DFT results

Sn₅Ge₃Si₂ [Cm, #8]
functional: hybrid DFT (HSE06)
calculated electronic band gap: 0.2 eV

InAlO₃ [R3̄c, #167]
functional: DFT (r2SCAN)
average electron effective mass: 0.31 m₀

In₂TeSe, 2D form, uniaxial strain of -2% in the sheet plane, transverse to the shortest primitive vector
functional: DFT (PBEsol)
remark: doubtful
ionization energy: 5.1 eV

GaVO4 [Cmmm]
functional: MACE-MPA-0+D3(BJ) (machine-learned potential)
V/N: 10 A^3/atom

Al2Ga3P5 [I-4m2]
functional: DFT (PBE)
reciprocal of the direction-averaged inverse hole effective mass: 0.260 m₀

Cu3Ni3In2Sb2 [Pmm2], on the lattice of Pd3Ni3In2Sb2
functional: DFT (PBEsol)
mean nearest-neighbour (NN) spacing: 2.547 Å
average Cu-site bond length (11 nearest neighbors): 2.783 Å

InAl₂P₂As [I4̄m2, #119], fixed InGa₂P₂As cell
functional: DFT (PBE)
calculated minimum direct band gap: 1.777 eV

Si₆CGe₅ [P3m1, #156], at p = 6 GPa
functional: DFT (PBE)
V/N: 19 A^3/atom

CuFe₂O₄ (copper ferrite) [Fd3̄m, #227]
functional: PET-OMat-S (machine-learned potential)
polycrystalline longitudinal sound velocity: 6.751 km/s
aggregate shear-wave velocity VS: 3.317 km/s
Debye temperature derived from elastic moduli: 499.6 K

PtNi₃SiGe₃ [Pm, #6], biaxial ε∥ = +1.6%, (001) plane
functional: PET-OMat-S (machine-learned potential)
V/N: 14 A^3/atom

Ba₂FeNbO₆ (barium iron niobate) [P4/mmm, #123], biaxial ε∥ = +1.5%, (001) plane
functional: DFT (PBE)
out-of-plane strain normal to (001): -1.617 %

Zr₄CdAlC₂ [P6̄m2, #187]
functional: PET-OMAD-S (machine-learned potential)
min. optical phonon freq. at Γ (imag. as negative): 51.97 cm^-1

MnZnPI [Cm], +2.25% biaxial strain in the (010) plane
functional: DFT (PBE)
longest center-to-vertex distance in the P coordination polyhedron: 2.424 Å
out-of-plane strain normal to (010): -1.262 %

WS₂ (tungsten disulfide), 2D form, uniaxial strain of +1% parallel to the shortest primitive vector
functional: GFN1-xTB (tight binding)
remark: without LO-TO splitting
top zone-centre optical mode: 447 cm^-1

InAl₂P₃ [Imm2, #44]
functional: GFN1-xTB (tight binding)
GH: 32.08 GPa
VRH Young's modulus: 83.37 GPa

cubic cesium lead bromide
functional: vdW-DF-cx
V/N: 41 A^3/atom
experimental value: volume = 40.45 Å³/atom (diffraction)

Li₂TiF₆ (lithium hexafluorotitanate) [P4₂/mnm, #136]
functional: PET-MAD-S 1.6 (machine-learned potential)
remark: without LO-TO splitting
top zone-centre optical mode: 695 cm^-1

BiAsSeTe₂, 2D form
functional: DFT (PBEsol)
heat of formation: -0.1 eV/atom

B₆N₅Sb [Amm2, #38]
functional: PBE+D3(BJ)
V/N: 10 A^3/atom

Ba2BiTaO6 [P21/c]
functional: MACE-MPA-0+D3(BJ) (machine-learned potential)
V/N: 16 A^3/atom

GaScN₂ [P3m1, #156]
functional: optB88-vdW
average electron effective mass: 0.20 m₀

SrFeNSe₂ [P4/mmm, #123]
functional: DFT (PBE)
net spin moment: 0.3 μB/atom

Sn3SiO8 [Cmmm], at 15 GPa
functional: SevenNet-l3i5 (machine-learned potential)
V/N: 11 A^3/atom

HfSnSeS₃, 2D form, in-plane uniaxial ε = +1.6%, ⊥ shortest lattice translation, other dimensions kept constant
functional: hybrid DFT (HSE06)
electron affinity (EA): 6.1 eV